DFT results

- K₂AgCu₃F₁₂ in Cm: r²SCAN cell volume per atom 14.2 Å3/atom
- Ca₂In₈Al in P4/mmm: r²SCAN cell volume per atom 25.7 Å3/atom
- BaLu₂S₄ in Pnma: r²SCAN cell volume per atom 24.6 Å3/atom [measured: volume = 24.44 Å³/atom (293 K, diffraction)]
- Sr₂Ru₁₂P₇ in P-6: r²SCAN cell volume per atom 14.6 Å3/atom
- RbAg₂ZrBr₈ in P-1: r2SCAN+rVV10 cell volume per atom 31.2 Å3/atom
- C12H38B4N2O6 in P-1: r2SCAN+rVV10 cell volume per atom 7.8 Å3/atom
- RbTiICl₄ in C2/m: r2SCAN+rVV10 cell volume per atom 34.9 Å3/atom
- Ga₂VMoO₆ in C2/c: r2SCAN+U cell volume per atom 12.3 Å3/atom
- MnCoRhGa in F-43m: r²SCAN cell volume per atom 12.8 Å3/atom
- Sr₄Te₂SeS in P2/m: r2SCAN+rVV10 cell volume per atom 32.7 Å3/atom
- half-Heusler LaPtBi in F-43m: r2SCAN+rVV10 cell volume per atom 27.4 Å3/atom
- Sc₄InAl₃ in Pmma: r²SCAN cell volume per atom 20.0 Å3/atom
- Ag₁₄AuSn in Amm2: r²SCAN cell volume per atom 17.7 Å3/atom
- Rb₃NaPu₂Se₆ in C2/m: r2SCAN+rVV10 cell volume per atom 30.9 Å3/atom
- RuSe₂ in C2/m: r2SCAN+rVV10 cell volume per atom 20.6 Å3/atom [measured: RuSe2 (Pa-3): volume = 17.42 Å³/atom (diffraction)]
- La₄YMg₂ in R-3m: r²SCAN cell volume per atom 33.5 Å3/atom
- Ti₃Au₂Ga in P4/mmm: r²SCAN cell volume per atom 16.5 Å3/atom
- Na₃Nd₂DyTe₆ in C2/m: r2SCAN+rVV10 cell volume per atom 32.2 Å3/atom
- YCdIn in P6₃mc: r²SCAN cell volume per atom 25.0 Å3/atom
- SrHfPt₂ in P4/mmm: r²SCAN cell volume per atom 21.4 Å3/atom
- Y₂CF in P2/m: r²SCAN cell volume per atom 18.1 Å3/atom
- RbCdPdF₆ in Imma: r²SCAN cell volume per atom 16.0 Å3/atom
- CrPS3 in Pnma: r2SCAN+rVV10 cell volume per atom 19.5 Å3/atom
- K₂NdPmTe₄ in P2/m: r2SCAN+rVV10 cell volume per atom 36.7 Å3/atom